Computed values

Compound, Space group, System, experimental value, Theory, Remark, Result
Ga3AlN4, P-43m, +2% biaxial strain in the (001) plane, -, PET-OMat-S (machine-learned potential), -, "energy relative to the unstrained cell 7.280 meV/atom; mean in-plane stress, positive in tension 5.017 GPa"
BaCaZr2O6, P4/mmm, started as P4/mmm (form 2), -, DFT (PBE), doubtful: it includes the strain energy of another functional's geometry, energy relative to the P4/mmm (form 1) structure -5.00 meV/atom
Ag5NiSn2, Pmm2, -, -, DFT (PBEsol), -, longest distance from Ag to its first shell of neighbours 3.048 Å
bismuth niobate, Cmmm, -, -, DFT (PBE), -, mean electron mass 0.58 m_e
Cd2AsI, -, "freestanding sheet, lattice fixed to that of Cd2AsBr", -, hybrid DFT (HSE06), doubtful, electron affinity 3.71 eV
Au2In6Sn, P-3m1, P3m1 order with 17% unlike pairs, -, DFT (PBE), doubtful, density of states within about 0.4 eV of the Fermi level 0.330 states/eV per atom
ordered Si0.5Ge0.5, P63mc, shear strain of +1.5% between the [11-20] and [1-100] directions, -, PBE0@PBE, -, calculated smallest direct gap 1.455 eV
GeSiCSn, Pmm2, -, -, PET-OMat-S (machine-learned potential), -, energy of formation 0.41 eV/atom
CsCl-type LiAg, Pm-3m, -, volume = 15.90 Å³/atom (diffraction), DFT (PBEsol), -, volume 15.0 Å³/atom
ordered Sn0.25Si0.75C, P-43m, (111) in-plane biaxial strain of +1%, -, DFT (PBE), -, mean electron mass 0.56 m_e
tetragonal strontium magnesium tungstate, -, (001) in-plane biaxial strain of -1%, -, DFT (PBE), -, lowest optical phonon at the zone centre (negative if imaginary) 47.67 cm⁻¹; mean electronic relative permittivity 4.350; long-wavelength refractive index (mean over directions) 2.086; birefringence (extraordinary less ordinary index) 0.018
Nb5C2N3, R-3m, -, -, DFT (PBEsol), -, density of states within about 0.2 eV of the Fermi level 0.433 states/eV per atom
La2NiAlO6, R-3, -, -, PET-OMat-S (machine-learned potential), without LO-TO splitting, top optical phonon 622 cm-1
In2AlAsSb2, Imm2, under 4.5 GPa, -, DFT-LDA, -, volume 27.2 Å³/atom
MoSiC2, R3m, -, -, MACE-MPA-0 (machine-learned potential), -, elastic constant C44 66.89 GPa; Poisson's ratio (Hill average) 0.283; longitudinal speed of sound in a polycrystal 7.239 km/s; transverse speed of sound in a polycrystal 3.981 km/s; elastic Debye temperature 582.3 K
Co2Ge, Pnma, -, -, DFT (PBEsol), -, net moment 0.29 μB/atom
CdZnSeTe, P3m1, "biaxially strained by +1% in the (0001) plane, cell otherwise fixed", -, PET-OMat-S (machine-learned potential), without LO-TO splitting, top optical phonon 167 cm-1
BaPbZr2O6, Pmm2, -0.8% strain applied along the [001] axis, -, DFT (PBE), -, "energy relative to the unstrained cell 0.473 meV/atom; uniaxial stress, positive in tension -1.278 GPa"
GeSi5C5Sn, P3m1, (0001) in-plane biaxial strain of -1.2%, -, rev-vdW-DF2, -, volume 12.7 Å³/atom
scandium oxide, R-3c, -, -, rigid-ion Morse (force field), -, energy relative to the Pna21 structure -77.08 meV/atom
WNb, Pm-3m, -, -, DFT (PBE), -, density of states within about 0.2 eV of the Fermi level 0.619 states/eV per atom; mean Fermi velocity 7.797 10⁵ m/s
Cd2Hg2S3Se, P3m1, (10-10) in-plane biaxial strain of -2%, -, DFT-LDA, -, "energy relative to the unstrained cell 4.377 meV/atom; mean in-plane stress, positive in tension -1.386 GPa"
niobium monosulfide, P-6m2, -, volume = 15.55 Å³/atom (diffraction), PET-OMat-S (machine-learned potential), -, volume 15.8 Å³/atom
Ta2NbN3, Cm, (001) in-plane biaxial strain of -1%, -, DFT (PBEsol), -, volume 10.5 Å³/atom
HfSnSSe3, P3m1, -, -, PBE+D3(BJ), -, volume 24.4 Å³/atom
gallium nitride, -, -, volume = 11.52 Å³/atom (diffraction), PET-OMat-S (machine-learned potential), -, volume 11.8 Å³/atom
TiVO4, I-4m2, (110) in-plane biaxial strain of -2.4%, -, DFT (PBEsol), -, net moment 0.15 μB/atom
Y4CoPt6Ga6, Im-3m, -, -, DFT (PBE), -, volume 18.0 Å³/atom
Au3In2Sb, C2/m, -, -, revTPSS, -, calculated band gap 0.00 eV
HfNbCSi, R3m, -, -, SevenNet-l3i5 (machine-learned potential), -, lowest optical phonon at the zone centre (negative if imaginary) 129.2 cm⁻¹
Fe3Ni5Zn2, P4/mmm, -, -, DFT (PBE), -, net moment 1.02 μB/atom
wurtzite cadmium sulfide, P63mc, -, -, DFT (PBE), -, lowest optical phonon at the zone centre (negative if imaginary) 44.54 cm⁻¹